DFT results

We ran LAK on orthorhombic Zn5S3SeTe (Imm2) ((001) biaxial strain, ε = -1%) (remark: doubtful) and found that its reciprocal of the direction-averaged inverse hole effective mass is 0.493 m_0. We ran LAK on SnGeSi2O8 (Cmm2) (-3% biaxial strain in the (001) plane) and found that its cell volume per atom is 8.9 A^3/atom. We ran DFT-PBE on cubic NbW (Pm-3m) and found that its average DOS within approximately ±0.2 eV of the Fermi level is 0.621 states/eV per atom and its Fermi-surface average of vF is 7.772 10⁵ m/s. When orthorhombic HfZr2TiO8 (Cmmm) ((001) biaxial strain, ε = -1%) is calculated with DFT-PBE, the maximum distance from Zr to its first-shell neighbors is 2.105 Å and the ε⊥ (normal to the (001) plane) is 0.656 %. When monoclinic Tl2FeF5 (C2/c) is calculated with PBE+U, the a is 12.05 Å, the b lattice parameter is 6.550 Å, the unit cell dimension c is 8.078 Å and the conventional unit cell angle β is 109.6 deg. We ran GFN1-xTB (tight binding) on Si-III and found that its cell volume per atom is 20.2 A^3/atom. When Si (Ia-3) is measured, the volume is 18.26 Å³/atom (diffraction). We ran PBE+U on trigonal Cs2LiFeF6 (P-3m1) and found that its elastic stiffness c44 is 4.47 GPa and its maximum atom-resolved spin moment is 4.268 μB. When KRbSn2O3 (R-3m) is calculated with DFT-PBEsol, the theoretical VBM–CBM gap is 1.01 eV. When rhombohedral GaInN2 (R-3m) ((0001) biaxial strain, ε = -1.2%) is calculated with HSE06@PBE, the theoretical minimum direct band gap is 1.834 eV. Measurements on In0.5Ga0.5N (alloy, wurtzite, P63mc) find a band gap of 1.75 eV (film, 295 K, optical absorption). We ran Stillinger-Weber (force field) on Cd2ZnSTe2 (Imm2) and found that its cell volume per atom is 28.8 A^3/atom. We ran DFT-PBEsol on SrZn5 (P6/mmm) (on the lattice of LaZn5) and found that its average DOS within approximately ±0.2 eV of the Fermi level is 0.358 states/eV per atom. We ran PET-MAD-S 1.6 (machine-learned potential) on β-Si3N4 (at 4 GPa) (remark: without LO-TO splitting) and found that its top zone-centre optical mode is 1067 1/cm. Measurements on Si3N4 (P63/m) at ambient pressure find a highest zone-centre phonon of 1047 cm⁻¹ (Raman).